Computed values

## chromite (Cr$_{2}$FeO$_{4}$), (001) plane strained biaxially by +2%, remaining dimensions unchanged
DFT-PBEsol results
remark: doubtful
DOS near E$_{F}$ (about ±0.4 eV): 0.451 states/eV per atom
near-E$_{F}$ spin polarization: 91.75 %

## ordered NiGe$_{0.5}$Si$_{0.5}$ (Pmc2$_{1}$), (001) plane strained biaxially by +2.4%, remaining dimensions unchanged
DFT-PBEsol results
DOS near E$_{F}$ (about ±0.2 eV): 0.312 states/eV per atom
total energy per atom referenced to zero strain: 15.19 meV/atom
⟨σ$_{∥}$⟩ (tension positive): 7.755 GPa

## SnSSe (P6$_{3}$mc)
DFT-HSE06 results
theoretical energy band gap: 1.20 eV
measured: SnSSe (alloy, P-3m1): band gap 1.59 eV (nanostructure, diffuse reflectance)

## Zr$_{3}$LaSrLiO$_{9}$ (P3m1)
DFT-PBE results
formation energy per atom: -3.18 eV per atom

## intermetallic MnCoNi$_{6}$ (P4/mmm), ε$_{biax}$ = +3% in the (001) plane
MACE-MPA-0 (machine-learned potential) results
total energy per atom referenced to zero strain: 14.93 meV/atom
⟨σ$_{∥}$⟩ (tension positive): 6.471 GPa

## MoTiSe$_{3}$Te (P3m1), fixed WMoSe$_{3}$Te cell
PBE+rVV10L results
DOS near E$_{F}$ (about ±0.2 eV): 0.399 states/eV per atom

## AlInO3 (R3c)
SevenNet-l3i5 (machine-learned potential) results
wavenumber of the lowest-lying optical phonon at the Brillouin zone centre (negative if imaginary): 145.2 1/cm

## intermetallic Mn$_{2}$PtNi (Pmmm), ε$_{biax}$ = +1% in the (001) plane
DFT (LDA) results
remark: doubtful
a-axis length: 2.574 Å
unit cell dimension b: 3.633 Å
unit-cell parameter c: 4.946 Å
mass per unit volume: 13.05 g/cm³
mean distance to the closest neighbouring atom: 2.266 Å
smallest first-neighbour distance of platinum: 2.473 Å